Simulation summary

We ran LDA on an atomically thin sheet of BiSnSbTe$_{4}$ (remark: doubtful) and found that its electron affinity is 4.51 eV.
We ran PBE on L10 NiCu (1 + 1 superlattice) and found that its volume is 11.4 Å³ per atom.
We ran PBE on A15 IrNb$_{3}$ and found that its density of states within about 0.4 eV of the Fermi level is 0.753 states/eV per atom.
We ran LDA on a sheet of PtS2 (two layers, turned 180°, S over a deeper S) (remark: doubtful) and found that its electron affinity is 4.98 eV.
When ScYO$_{3}$ (P6$_{3}$/mmc, No. 194) is calculated with PW91 (remark: doubtful: it includes the strain energy of another functional's geometry), the energy of formation is -3.70 eV per atom.
When CuNiInSb (P21) (2 + 2 superlattice) is calculated with PBE, the calculated band gap is 0.00 eV.
When NiFe$_{3}$ (P4/mmm, No. 123) is calculated with rSCAN, the net moment is 2.26 μB per atom.
We ran PBE on CrWN$_{2}$ (P6$_{3}$/mmc, No. 194) and found that its volume is 9.4 Å³ per atom.
When an atomically thin sheet of Sb$_{2}$SeTe$_{2}$ (two layers, turned 180°, Te over Sb) is calculated with PBE+D3(BJ) (remark: doubtful), the ionization potential is 5.26 eV.
We ran PET-OMat-S (machine-learned potential) on Hg$_{2}$CdZnS$_{2}$Te$_{2}$ (P3m1, No. 156) (1 + 1 superlattice) and found that its energy of formation is -0.31 eV per atom.
We ran PBE on Nb$_{2}$TaHfC$_{4}$ (P$\bar{6}$m2, No. 187) (1 + 1 superlattice) and found that its density is 9.070 g/cm³, its mean distance to the nearest neighbour is 2.161 Å, its lattice constant a is 3.742 Å, its lattice constant c is 8.956 Å, its mean distance from Ta to its 5 nearest neighbours is 2.181 Å and its mean distance from Hf to its 5 nearest neighbours is 2.203 Å.
We ran PBE on Li$_{3}$PSe$_{4}$ (I$\bar{4}$2m, No. 121) and found that its lattice constant a is 5.958 Å, its lattice constant c is 10.57 Å, its density is 3.252 g/cm³, its mean distance to the nearest neighbour is 2.368 Å and its mean distance from Se to its 4 nearest neighbours is 2.497 Å.
When an atomically thin sheet of Ge$_{2}$Sb$_{2}$S$_{5}$ (two layers, turned 180°, S over S) is calculated with PBE0@PBE, the electron affinity is 4.48 eV.
We ran PBE+D3(BJ) on an atomically thin sheet of PtO$_{2}$ (two layers, turned 180°, O over a deeper O) and found that its binding energy of the two layers is 0.414 J/m².
When PtSnSe$_{4}$ (C2/m, No. 12) is calculated with rev-vdW-DF2, the volume is 23.8 Å³ per atom.
When ZnCdSeTe (P3m1, No. 156) is calculated with PBEsol, the energy of formation is -0.49 eV per atom.
We ran rigid-ion Morse (force field) on ScGdO$_{3}$ (P3m1, No. 156) (3 + 3 superlattice) (remark: doubtful: it relaxed to a cell whose proportions differ from the given one's by over 8%) and found that its volume is 13.7 Å³ per atom. In experiments on ScGdO3 (Pnma), the volume is 12.47 Å³/atom (diffraction).
We ran SCAN on TiHfCN (P3m1, No. 156) (1 + 1 superlattice) (remark: doubtful: it includes the strain energy of another functional's geometry) and found that its energy of formation is -1.31 eV per atom.
When a sheet of MgI2 (two layers, parallel, I over Mg) is calculated with HSE06, the calculated band gap is 4.39 eV.
When HfVO4 (I-4m2) is calculated with PBE+U (remark: doubtful), the density of states within about 0.4 eV of the Fermi level is 0.399 states/eV per atom and the spin polarisation near the Fermi level is 100 %.
When PbSnSSe (P3m1, No. 156) (3 + 3 superlattice) is calculated with vdW-DF-cx (remark: doubtful: it includes the strain energy of another functional's geometry), the energy of formation is -0.55 eV per atom.
We ran optB88-vdW on an atomically thin sheet of WS$_{2}$ (two layers, parallel, S over W) and found that its binding energy of the two layers is 0.414 J/m².
We ran vdW-DF-C09 on a sheet of BiSbSe3 (two layers, turned 180°, Se over a deeper Se) (remark: doubtful) and found that its electron affinity is 4.93 eV.
We ran PET-OMat-S+D3(BJ) (machine-learned potential) on an atomically thin sheet of Bi$_{2}$Se$_{2}$Te (two layers, parallel, Se over Te) and found that its binding energy of the two layers is 0.340 J/m².